First-principles data

At the PBEsol+D3 level, Mg₂Ge₂P₃As (C2) shows a hole eff. mass (directional harmonic avg.) of 0.243 mₑ.
According to PBEsol, Ru₃Ti₅ (Im3̄m) has a magnetization M of 0.05 Bohr magnetons per atom.
According to WC, PdMnSb₄ (P2/m) (moments aligned ↑↑↓↓) has a density of states N(E) averaged over approximately EF ± 0.4 eV of 0.481 states/eV per atom and a maximum site-projected spin moment of 1.571 Bohr magnetons.
According to HSE12s, ZrTi2MoZn2 (Cmmm) (-3% uniaxial strain along [001]) has a calculated VBM–CBM gap of 0.00 eV.
At the r2SCAN level, CoBa₂SeO₆ (Fm3̄m) shows an E_form of -1.85 eV/atom.
According to r2SCAN, C₂H₆Mg (P2₁/c) has a hole eff. mass (directional harmonic avg.) of 2.514 mₑ.
According to CAM-B3LYP, BaYSe2H (P4/mmm) has a calculated smallest valence-to-conduction band gap at the same k-point of 5.478 eV.
At the PBEsol+DMFT level, NiCu₂Ru₅ (R3̄m) shows a largest local d moment surviving at long times in the paramagnet of 0.558 Bohr magnetons, a largest instantaneous d-shell moment m_inst of 1.689 Bohr magnetons and a mass enhancement factor of 1.442.
At the r2SCAN level, MgPb₂Si₂O₇ (P4̄2₁m) shows a hole eff. mass (directional harmonic avg.) of 2.561 mₑ, a Hill-averaged shear modulus GH of 38.55 GPa, a VRH Young's modulus of 99.84 GPa, a C11 of 134.2 GPa and a C12 of 62.86 GPa.
According to PET-OMat-S (machine-learned potential), Zr₄TiHfSi₄ (P4/m) (+2% (001) biaxial strain) has a volume per atom of 18.6 Å³/atom.
According to PBE0, Al₂InScO₆ (P3̄m1) has a calculated smallest valence-to-conduction band gap at the same k-point of 5.537 eV.
At the rev-vdW-DF2 level, WSSe (Pm) (+0.75% uniaxial strain along [001]) shows a calculated VBM–CBM gap of 0.96 eV. In the lab, WSSe (P3m1) shows an optical gap of 1.89 eV (film, 1 layer, 4 K, reflectance contrast and photoluminescence).
According to HSE06+D3, fluorosilane (P2₁/c) has a Si-site bond length averaged over the 3 nearest neighbours of 1.474 Å.
According to r2SCAN, Fe₂SrO₆ (P6₃/mcm) (remark: not the ground state) has a C33 of 144.4 GPa, a C44 of 39.96 GPa, a maximum site-projected spin moment of 2.465 Bohr magnetons, a polycrystalline Poisson's ratio ν (Hill average) of 0.315, a polycrystalline P-wave velocity of 6.381 km s⁻¹ and a S-wave velocity of the polycrystalline material of 3.316 km s⁻¹.
According to HSE06, SnHf₂O (Fdd2) (at 2 gigapascals) has a density of states N(E) averaged over approximately EF ± 0.2 eV of 0.178 states/eV per atom.
According to r2SCAN, ordered W₀.₇₅Mo₀.₂₅O₃ (I4mm) (+2% (110) biaxial strain) (remark: doubtful) has a hole eff. mass (directional harmonic avg.) of 1.606 mₑ.
According to r2SCAN+D3(BJ), ScLaH₂ClI₃ (P3m1) has an E_form of -1.58 eV/atom.
According to PET-MAD-S 1.6 (machine-learned potential), Ga₄InCu₂ (C2/m) (remark: without LO-TO splitting) has a highest-frequency Γ mode without LO–TO splitting of 272 cm⁻¹.
At the r2SCAN+D3(BJ) level, Pt₂Se₃ (R3̄m) (-1% (0001) biaxial strain) shows an out-of-plane strain normal to (0001) of 1.574 %.
At the WC level, Au₂MnLi (Fm3̄m) (moments aligned ↑↑↓↓) shows a magnetization M of 0.00 Bohr magnetons per atom.
According to HSE06+D3(BJ), RnF₃ (P2₁/c) (remark: doubtful: it includes the strain energy of another functional's geometry) has an E_form of -0.86 eV/atom.
At the HSE06 level, Tl2MnF6 (P-3m1) shows a calculated VBM–CBM gap of 3.54 eV.
According to WC, CdCoMn₂ (F4̄3m) (remark: not the ground state) has a density of states N(E) averaged over approximately EF ± 0.2 eV of 1.089 states/eV per atom, an average Fermi velocity of 1.564 10⁵ m/s, a near-EF spin polarization of -15.92 % and a maximum site-projected spin moment of 3.257 Bohr magnetons.
According to WC, Bi₂MnO₆ (P3̄1m) (remark: not the ground state) has a magnetization M of 0.30 Bohr magnetons per atom.
At the r2SCAN+D3(BJ) level, TeAsI (P2₁/m) (biaxially strained by +2.4% in the (100) plane, cell otherwise fixed) shows a calculated smallest valence-to-conduction band gap at the same k-point of 1.034 eV.
According to WC, chalcopyrite silver gallium sulfide (I4̄2d) (+3% axial strain along [100] at fixed cross-section) has a strain energy Es of 5.290 meV atom⁻¹ and an applied uniaxial stress (σ > 0 for tension) of 2.610 GPa.
At the r2SCAN level, PtNi₃Rh₄Ge₄ (P4̄3m) (at 12 gigapascals) shows an a of 5.512 Å, a crystal density of 10.64 g/cm3, an average nearest-neighbor distance of 2.371 Å, a d_min(Pt–first shell) of 2.434 Å, a d_max from Pt to its first coordination shell of 2.434 Å and a volume change of -5.408 %.
At the PBEsol level, MnPd₈ (I4/mmm) (AFM, alternating (101) planes) shows a density of states N(E) averaged over approximately EF ± 0.4 eV of 1.277 states/eV per atom and a maximum site-projected spin moment of 3.868 Bohr magnetons.
According to mBEEF, Mn4HgO5 (I4/m) (spins ferromagnetic) has a density of states N(E) averaged over approximately EF ± 0.4 eV of 0.265 states/eV per atom, a near-EF spin polarization of 84.24 % and a maximum site-projected spin moment of 4.469 Bohr magnetons.
At the r2SCAN level, Ni₂PtCo₂Fe₃ (Fmmm) (remark: doubtful: it relaxed to a cell whose proportions differ from the given one's by over 8%) shows a magnetization M of 1.80 Bohr magnetons per atom.
According to HSE06, CoNbSe₂ (P4̄m2) (biaxially strained by +3.6% in the (001) plane, cell otherwise fixed) has a calculated VBM–CBM gap of 0.00 eV.
According to LDA, IrPd7 (Fm-3m) has a density of states N(E) averaged over approximately EF ± 0.2 eV of 1.688 states/eV per atom.